{"formula": "ordered W₀.₂₅Mo₀.₇₅O₃", "case": "sheet, +2% in-plane uniaxial strain perpendicular to the shortest lattice vector, other dimensions fixed", "xc": "r2SCAN meta-GGA", "calculated Eg (direct) [eV]": 1.251}
{"formula": "HfZrGe2O8", "sg": "P-4m2", "xc": "SevenNet-0 (machine-learned potential)", "minimum optical phonon frequency ω_min at the Γ point (imaginary modes negative) [cm^-1]": -140.2}
{"formula": "monoclinic VMo₃C₂", "sg": "Pc", "case": "(001) biaxial strain, ε∥ = +2%, ε⊥ = 0", "xc": "DFT (PBEsol)", "remark": "doubtful", "E_strained − E_unstrained [meV/atom]": 19.20}
{"formula": "zinc-blende Si₀.₅Ge₀.₅", "sg": "F-43m", "case": "under biaxial strain of +1.5% in the (001) plane", "xc": "SevenNet-0 (machine-learned potential)", "E_strained − E_unstrained [meV/atom]": 3.460, "⟨σ∥⟩ (tension positive) [GPa]": 1.679}
{"formula": "triclinic ordered Hf₀.₂₅Zr₀.₇₅O₂", "sg": "P1", "xc": "SevenNet-l3i5 (machine-learned potential)", "minimum optical phonon frequency ω_min at the Γ point (imaginary modes negative) [cm^-1]": 101.7}
{"formula": "BaMnSb2", "sg": "I4/mmm", "xc": "PET-OMat-S (machine-learned potential)", "atomic volume [Å³ per atom]": 30.5, "measured": "volume = 31.22 Å³/atom (diffraction)"}
{"formula": "rhombohedral Co₂Ni₃Si₁₀", "sg": "R-3m", "xc": "DFT (PBEsol)", "average DOS within approximately ±0.4 eV of the Fermi level [states/eV per atom]": 0.187}
{"formula": "hexagonal CsSr₂AsCl₂", "sg": "P-6m2", "xc": "DFT (PBEsol)", "unit cell dimension a [Å]": 4.388, "cell length c [Å]": 11.95, "volumetric mass density [g/cm^3]": 3.783, "mean NN distance [Å]": 3.172, "shortest Cs–neighbor distance in the first coordination shell [Å]": 3.392, "longest Cs bond length in the first coordination shell [Å]": 3.392}
{"formula": "monoclinic Li₄H₃O₃I", "sg": "P2₁/m", "case": "same cell size and shape as Li₄H₃O₃Br", "xc": "DFT (PBE)", "static k value": 4.7}
{"formula": "monoclinic Li2ZrO3", "sg": "C2/c", "case": "-1.5% biaxial strain in the (001) plane", "xc": "DFT (PBE)", "electron effective mass m* [m_e]": 0.76}
{"formula": "rhombohedral ordered AlAs₀.₅Sb₀.₅", "sg": "R3m", "xc": "DFT (PBE)", "electron effective mass m* [m_e]": 0.10}
{"formula": "trigonal HfPd₂Te₄Se₂", "sg": "P3m1", "case": "under biaxial strain of +0.8% in the (0001) plane", "xc": "PBE+D3(BJ)", "average DOS within approximately ±0.2 eV of the Fermi level [states/eV per atom]": 0.479, "E_strained − E_unstrained [meV/atom]": 1.082, "⟨σ∥⟩ (tension positive) [GPa]": 0.885}